First-principles data

[DFT (r2SCAN)] ordered Ba3.5Ca0.5IrO6 (space group R32, #155): calcium electric field gradient (Vzz) = -5.75 ×10²¹ V/m², ηQ(Ca) = 0.06, modulus of the calcium nuclear quadrupole coupling e²Qq/h = 5.67 MHz, Ca NQR frequency ν_NQR (highest line) = 1.22 MHz
[r2SCAN+rVV10] C22H30O4S2Si2 (space group P-1): silicon electric field gradient (Vzz) = 4.10 ×10²¹ V/m², ηQ(Si) = 0.13, sulfur electric field gradient (Vzz) = -1.79 ×10²¹ V/m², ηQ(S) = 0.59, modulus of the sulfur nuclear quadrupole coupling e²Qq/h = 3.01 MHz, S NQR frequency ν_NQR (highest line) = 1.59 MHz
[r2SCAN+rVV10] TlLaSiSe4 (space group P2_1, #4): thallium electric field gradient (Vzz) = 6.38 ×10²¹ V/m², ηQ(Tl) = 0.40, lanthanum electric field gradient (Vzz) = -6.77 ×10²¹ V/m², ηQ(La) = 0.73, modulus of the lanthanum nuclear quadrupole coupling e²Qq/h = 33.7 MHz, La NQR frequency ν_NQR (highest line) = 6.81 MHz
[DFT (r2SCAN)] Ru3GaGe2 (ruthenium gallium germanide) (space group P4/mmm, #123): gallium electric field gradient (Vzz) = 0.71 ×10²¹ V/m², ηQ(Ga) = 0.00, modulus of the gallium nuclear quadrupole coupling e²Qq/h = 2.92 MHz, Ga NQR frequency ν_NQR (highest line) = 1.46 MHz, germanium electric field gradient (Vzz) = -0.28 ×10²¹ V/m², ηQ(Ge) = 0.00
[DFT (r2SCAN)] BaZrWO6 (space group P-31c): barium electric field gradient (Vzz) = -4.43 ×10²¹ V/m², ηQ(Ba) = 0.00, modulus of the barium nuclear quadrupole coupling e²Qq/h = 25.3 MHz, Ba NQR frequency ν_NQR (highest line) = 12.6 MHz, zirconium electric field gradient (Vzz) = 2.12 ×10²¹ V/m², ηQ(Zr) = 0.00
[DFT (r2SCAN)] ordered Zr0.5Ti0.5Rh (space group Cmcm, #63): zirconium electric field gradient (Vzz) = 3.17 ×10²¹ V/m², ηQ(Zr) = 0.59, modulus of the zirconium nuclear quadrupole coupling e²Qq/h = 13.5 MHz, Zr NQR frequency ν_NQR (highest line) = 3.82 MHz, titanium electric field gradient (Vzz) = 1.86 ×10²¹ V/m², ηQ(Ti) = 0.13
[DFT (r2SCAN)] Rh5Pt6In intermetallic (space group Cmmm, #65): indium electric field gradient (Vzz) = 1.69 ×10²¹ V/m², ηQ(In) = 0.96, modulus of the indium nuclear quadrupole coupling e²Qq/h = 31.6 MHz, In NQR frequency ν_NQR (highest line) = 4.86 MHz
[r2SCAN+rVV10] RbLiTiTe3 (rubidium lithium titanium telluride) (space group P2_1/m, #11): rubidium electric field gradient (Vzz) = -2.12 ×10²¹ V/m², ηQ(Rb) = 0.47, modulus of the rubidium nuclear quadrupole coupling e²Qq/h = 6.83 MHz, Rb NQR frequency ν_NQR (highest line) = 3.54 MHz, lithium electric field gradient (Vzz) = -0.025 ×10²¹ V/m², ηQ(Li) = 0.11
[r2SCAN+rVV10] GdZrSb (gadolinium zirconium antimonide) (space group I4/mmm, #139): gadolinium electric field gradient (Vzz) = -7.35 ×10²¹ V/m², ηQ(Gd) = 0.00, modulus of the gadolinium nuclear quadrupole coupling e²Qq/h = 226 MHz, Gd NQR frequency ν_NQR (highest line) = 113 MHz, zirconium electric field gradient (Vzz) = 0.13 ×10²¹ V/m², ηQ(Zr) = 0.80
[DFT (r2SCAN)] CaP3 (calcium triphosphide) (space group P-1, #2): calcium electric field gradient (Vzz) = 1.80 ×10²¹ V/m², ηQ(Ca) = 0.82, modulus of the calcium nuclear quadrupole coupling e²Qq/h = 1.78 MHz, Ca NQR frequency ν_NQR (highest line) = 0.353 MHz
[DFT (r2SCAN)] LiNbO3 (lithium niobate) (space group Amm2, #38): niobium electric field gradient (Vzz) = 4.27 ×10²¹ V/m², ηQ(Nb) = 0.33, modulus of the niobium nuclear quadrupole coupling e²Qq/h = 33.1 MHz, Nb NQR frequency ν_NQR (highest line) = 5.46 MHz; vs observed: LiNbO3 (R3c): quadrupole coupling = 22.02 MHz (for Nb, for ⁹³Nb)
[r2SCAN+rVV10] Ba3PtS2 (barium platinum sulfide) (space group Immm, #71): sulfur electric field gradient (Vzz) = -0.27 ×10²¹ V/m², ηQ(S) = 0.82, modulus of the sulfur nuclear quadrupole coupling e²Qq/h = 0.451 MHz, S NQR frequency ν_NQR (highest line) = 0.249 MHz
[DFT (r2SCAN)] SrCu6Si4 (strontium copper silicide) (space group P-6m2, #187): strontium electric field gradient (Vzz) = -2.42 ×10²¹ V/m², ηQ(Sr) = 0.00, modulus of the strontium nuclear quadrupole coupling e²Qq/h = 17.8 MHz, Sr NQR frequency ν_NQR (highest line) = 2.97 MHz
[DFT (r2SCAN)] Fe2MnGa intermetallic (space group Immm, #71): gallium electric field gradient (Vzz) = 1.50 ×10²¹ V/m², ηQ(Ga) = 0.73, modulus of the gallium nuclear quadrupole coupling e²Qq/h = 6.22 MHz, Ga NQR frequency ν_NQR (highest line) = 3.37 MHz
[r2SCAN+U] AgMnPdO4 (silver manganese palladium oxide) (space group Imma, #74): silver electric field gradient (Vzz) = -0.99 ×10²¹ V/m², ηQ(Ag) = 0.86, manganese electric field gradient (Vzz) = -4.26 ×10²¹ V/m², ηQ(Mn) = 0.79, modulus of the manganese nuclear quadrupole coupling e²Qq/h = 34.0 MHz, Mn NQR frequency ν_NQR (highest line) = 9.31 MHz
[DFT (r2SCAN)] Zn3SnS2F6 (space group P-3m1, #164): sulfur electric field gradient (Vzz) = -3.63 ×10²¹ V/m², ηQ(S) = 0.00, modulus of the sulfur nuclear quadrupole coupling e²Qq/h = 6.09 MHz, S NQR frequency ν_NQR (highest line) = 3.04 MHz, fluorine electric field gradient (Vzz) = 12.2 ×10²¹ V/m², ηQ(F) = 0.32
[r2SCAN+rVV10] Rb3ScSb2 (rubidium scandium antimonide) (space group Ibam, #72): scandium electric field gradient (Vzz) = -1.96 ×10²¹ V/m², ηQ(Sc) = 0.37, modulus of the scandium nuclear quadrupole coupling e²Qq/h = 10.4 MHz, Sc NQR frequency ν_NQR (highest line) = 2.20 MHz, antimony electric field gradient (Vzz) = 5.85 ×10²¹ V/m², ηQ(Sb) = 0.30
[r2SCAN+rVV10] BaBiSb (barium bismuth antimonide) (space group Cmcm, #63): barium electric field gradient (Vzz) = -1.74 ×10²¹ V/m², ηQ(Ba) = 0.38, modulus of the barium nuclear quadrupole coupling e²Qq/h = 9.92 MHz, Ba NQR frequency ν_NQR (highest line) = 5.08 MHz, bismuth electric field gradient (Vzz) = -97.3 ×10²¹ V/m², ηQ(Bi) = 0.10
[DFT (r2SCAN)] Mn2Co4Ga2C (manganese cobalt gallium carbide) (space group I4/mmm, #139): carbon electric field gradient (Vzz) = -1.75 ×10²¹ V/m², ηQ(C) = 0.00
[DFT (r2SCAN)] Ca3Co2Ga7 intermetallic (space group Cmmm, #65): cobalt electric field gradient (Vzz) = 1.93 ×10²¹ V/m², ηQ(Co) = 0.41, modulus of the cobalt nuclear quadrupole coupling e²Qq/h = 19.6 MHz, Co NQR frequency ν_NQR (highest line) = 4.14 MHz
[DFT (r2SCAN)] PuFeC2 (space group P4/nmm): iron electric field gradient (Vzz) = 1.66 ×10²¹ V/m², ηQ(Fe) = 0.81
[DFT (r2SCAN)] AgSeO4 (space group P-1, #2): selenium electric field gradient (Vzz) = -0.87 ×10²¹ V/m², ηQ(Se) = 0.66
[DFT (r2SCAN)] Pt2CuIn4 (space group R-3m): copper electric field gradient (Vzz) = -7.21 ×10²¹ V/m², ηQ(Cu) = 0.00, modulus of the copper nuclear quadrupole coupling e²Qq/h = 38.4 MHz, Cu NQR frequency ν_NQR (highest line) = 19.2 MHz
[DFT (r2SCAN)] CaCuScTeSe2 (space group Cmcm, #63): calcium electric field gradient (Vzz) = -1.34 ×10²¹ V/m², ηQ(Ca) = 0.40, modulus of the calcium nuclear quadrupole coupling e²Qq/h = 1.33 MHz, Ca NQR frequency ν_NQR (highest line) = 0.279 MHz, copper electric field gradient (Vzz) = 1.93 ×10²¹ V/m², ηQ(Cu) = 0.21
[r2SCAN+rVV10] Ba4BiS2 (barium bismuth sulfide) (space group Cmcm, #63): bismuth electric field gradient (Vzz) = -31.1 ×10²¹ V/m², ηQ(Bi) = 0.46, modulus of the bismuth nuclear quadrupole coupling e²Qq/h = 317 MHz, Bi NQR frequency ν_NQR (highest line) = 52.0 MHz, sulfur electric field gradient (Vzz) = 0.92 ×10²¹ V/m², ηQ(S) = 0.63
[r2SCAN+rVV10] MgSc2I6 (space group C2/m): magnesium electric field gradient (Vzz) = 0.31 ×10²¹ V/m², ηQ(Mg) = 0.34, modulus of the magnesium nuclear quadrupole coupling e²Qq/h = 1.49 MHz, Mg NQR frequency ν_NQR (highest line) = 0.438 MHz, scandium electric field gradient (Vzz) = 1.18 ×10²¹ V/m², ηQ(Sc) = 0.88
[DFT (r2SCAN)] Dion–Jacobson layered perovskite CsSr2Nb3O10: cesium electric field gradient (Vzz) = 2.09 ×10²¹ V/m², ηQ(Cs) = 0.00, modulus of the cesium nuclear quadrupole coupling e²Qq/h = 0.173 MHz, Cs NQR frequency ν_NQR (highest line) = 0.037 MHz, strontium electric field gradient (Vzz) = 1.70 ×10²¹ V/m², ηQ(Sr) = 0.00
[DFT (r2SCAN)] Y4Au3Sn intermetallic (space group Pmm2, #25): tin electric field gradient (Vzz) = -0.97 ×10²¹ V/m², ηQ(Sn) = 0.79
[DFT (r2SCAN)] Ca4H6O (space group P42/nmc): calcium electric field gradient (Vzz) = -4.13 ×10²¹ V/m², ηQ(Ca) = 0.12, modulus of the calcium nuclear quadrupole coupling e²Qq/h = 4.08 MHz, Ca NQR frequency ν_NQR (highest line) = 0.873 MHz, oxygen electric field gradient (Vzz) = 1.30 ×10²¹ V/m², ηQ(O) = 0.00
[r2SCAN+rVV10] PbAc2I2 (lead actinium iodide) (space group R-3m, #166): lead electric field gradient (Vzz) = 1.52 ×10²¹ V/m², ηQ(Pb) = 0.00, actinium electric field gradient (Vzz) = 4.25 ×10²¹ V/m², ηQ(Ac) = 0.00, iodine electric field gradient (Vzz) = -3.71 ×10²¹ V/m², ηQ(I) = 0.00
[r2SCAN+U] leningradite (PbCu3V2O8Cl2): chlorine electric field gradient (Vzz) = 2.55 ×10²¹ V/m², ηQ(Cl) = 0.75, modulus of the chlorine nuclear quadrupole coupling e²Qq/h = 5.03 MHz, Cl NQR frequency ν_NQR (highest line) = 2.74 MHz
[r2SCAN+rVV10] Ru(NH3)2(NO)Cl3 (space group P2_1/c, #14): ruthenium electric field gradient (Vzz) = 8.51 ×10²¹ V/m², ηQ(Ru) = 0.28, modulus of the ruthenium nuclear quadrupole coupling e²Qq/h = 94.7 MHz, Ru NQR frequency ν_NQR (highest line) = 28.0 MHz, oxygen electric field gradient (Vzz) = 8.09 ×10²¹ V/m², ηQ(O) = 0.04